Simulation summary

Compound & Space group & Case & Method & Result & experimental value \\
\hline
wurtzite CuH & - & - & r2SCANh & lattice constant a 2.837 angstrom; lattice constant c 4.542 angstrom & a = 2.89, c = 4.61 Å (wurtzite, X-ray and neutron diffraction) \\
NaB$_{15}$ & Imma & - & B3LYP & formation energy from the elements -0.10 eV atom⁻¹ & - \\
OsSb2 & Pnnm & on the r2SCAN structure & an optimally tuned hybrid with spin-orbit coupling & calculated direct band gap 0.97 eV & - \\
Mo$_3$Ni$_2$O$_8$ & P6$_3$mc & - & optB86b-vdW & spin moment at the Ni site 1.50 Bohr magnetons & ordered moment = 1.1 μB (hexagonal, polar honeycomb M2Mo3O8 type, single crystal, for Ni, 2 K, single-crystal neutron diffraction) \\